{"compound": "Lu3NbO7", "space_group": "P1", "method": "DFT (r2SCAN)", "computed band gap [eV]": 3.33, "measured": "Lu3NbO7 (alloy, Fm-3m): band gap 3.8 eV (absorption edge in optical transmission)"}